Calculated properties

the (101) NaInTe2 surface (I4/mcm) (film thickness 10.8 Å) was studied in PBE, where its calculated direct gap Eg,dir equals 1.142 eV.
the (110) Mg3ZnO4 surface (P4/mmm) (film thickness 4.2 Å) was studied in HSEsol, where its calculated direct gap Eg,dir equals 4.348 eV.
The (001) surface of rock-salt NaBr (Fm-3m) (11.8 Å film) was studied in HSE06@PBE, where its calculated direct gap Eg,dir equals 5.389 eV. Measurements on bulk NaBr (Fm-3m) find a band gap of 7.1 eV.
the (11-20) CuPt-ordered AlGaAs2 surface (film thickness 4.0 Å) was studied in HSE06@PBE, where its calculated direct gap Eg,dir equals 2.556 eV.
the (11-20) GaAl2P2As surface (P3m1) (film thickness 7.8 Å) was studied in revPBE+D3(BJ), where its calculated direct gap Eg,dir equals 1.506 eV.
indium(II) sulfide (P6_3/mmc) was studied in PBEsol+D3(BJ), where its calculated direct gap Eg,dir equals 0.689 eV. In experiments on InS (β, orthorhombic), the smallest direct gap is 2.58 eV.
Within HSE06@PBE, a 2D sheet of W2MoS6 (Cm) (3-layer slab) is found to have a calculated direct gap Eg,dir of 2.137 eV.
Li2Ag2Cl3Br (R3m) was studied in HSE06+D3(BJ), where its calculated direct gap Eg,dir equals 3.985 eV.
Within HSE06, the (110) chalcopyrite cadmium tin diarsenide surface (film thickness 6.5 Å) is found to have a calculated direct gap Eg,dir of 1.038 eV. Experimentally, bulk CdSnAs2 (I-42d) has a band gap of 0.26 eV.
The (110) surface of Ba2InBi (Amm2) (7.2 Å film) was studied in PBE, where its calculated direct gap Eg,dir equals 0.348 eV.
Within LDA+U, Bi2NbVO8 (I-4m2) is found to have a calculated direct gap Eg,dir of 2.852 eV.
Within revPBE, WMoTe4 (Cm) is found to have a calculated direct gap Eg,dir of 0.965 eV.
Within HSE06+D3(BJ), a 2D sheet of InGaSe2 (P3m1) (3-layer slab) is found to have a calculated direct gap Eg,dir of 1.592 eV.
Within HSEsol, HfZrSe4 (C2/m) (remark: doubtful: the step to a band edge, which was taken from another method's bands, may not hold here) is found to have a calculated direct gap Eg,dir of 0.709 eV.
CaHfO2Te (I4mm) was studied in r2SCAN, where its calculated direct gap Eg,dir equals 2.038 eV.
the (0001) corundum-type gallium sesquioxide surface (film thickness 4.5 Å) was studied in PBE+D3(BJ), where its calculated direct gap Eg,dir equals 2.297 eV. When bulk Ga2O3 (corundum, R-3c) is measured, the smallest direct gap is 5.32 eV.